DFT results

| crystal | space group | system | experiment | method | remark | calculated VBM–CBM gap [eV] |
|---|---|---|---|---|---|---|
| Sc$_6$LuGaO | F-43m | - | - | DFT-PBEsol | - | 0.00 |
| AgAlO2 | Pna21 | -1% biaxial strain in the (001) plane | unstrained AgAlO2 (orthorhombic β, Pna21): band gap 2.95 eV | DFT-HSE06 | - | 2.42 |
| C6H12N2O8 | P-1 | at 6 GPa | - | DFT (LDA) | - | 3.40 |
| In2SbAs | P-4m2 | -1% uniaxial strain along [110] | InAs0.50Sb0.50 (alloy, zinc blende, F-43m): band gap 0.11 eV (film, 5 K, magneto-infrared transmission) | DFT (LDA) | - | 0.00 |
| Ca2SiTe4 | P21/m | - | - | DFT-HSE06 | - | 1.23 |
| CaAg$_6$Pb$_2$ | P4/mmm | - | - | HSEsol+SOC | - | 0.00 |
| C$_6$H$_{18}$Cr$_2$N$_{12}$ | R-3 | under an applied pressure of 1 GPa | - | DFT-HSE06 | - | 4.60 |
| ordered Ba$_{0.75}$Ca$_{0.25}$S | Pmma | - | - | TASK | - | 3.63 |
| ZrCoGe | P6$_3$/mmc | - | - | DFT-r2SCAN | - | 0.00 |
| ordered TaMo$_{0.5}$W$_{0.5}$Co$_4$ | P-4m2 | - | - | DFT-HSE06 | - | 0.00 |
| ordered Cu$_2$Cd$_{0.5}$Hg$_{0.5}$SnTe$_4$ | Amm2 | - | - | DFT-HSE06 | - | 0.42 |
| Ag$_2$GeSTe$_2$ | Cmc2$_1$ | under uniaxial strain of -0.8% in the [100] direction | - | DFT-HSE06 | - | 0.62 |
| Bi8Te3 | R-3m | -1% biaxial strain in the (0001) plane | - | DFT (LDA) | - | 0.00 |
| PbInAlF$_6$ | P312 | - | - | WC | - | 3.30 |
| SnGe$_4$C | Cm | - | - | DFT-HSE06 | - | 0.00 |
| InGaNAs | Cm | - | - | r2SCAN+D3(BJ) | - | 0.00 |
| WRu$_8$ | I4/mmm | - | - | rev-vdW-DF2 | - | 0.00 |
| CrSiO₃ | Pmma, No. 51 | spins 120° spiral | - | DFT-HSE06 | - | 3.45 |
| TaMoAsBi | Imm2 | - | - | PBEsol+DMFT | - | 0.00 |
| Ga2Si2O7 | C2/m | -3.6% uniaxial strain along [001] | - | RS-DDH | - | 6.74 |
| Rh4CuAl3 | R-3m | - | - | LAK | - | 0.00 |
| InAlTe2 | Cm | -1.5% uniaxial strain along [100] | - | GAM | doubtful: it relaxed to a cell whose proportions differ from the given one's by over 8% | 1.18 |
| CoSi2 | I4/mcm | - | - | HSEsol | - | 0.00 |
| FeTi2Te4 | C2/m | - | - | vdW-DF-C09 | - | 0.00 |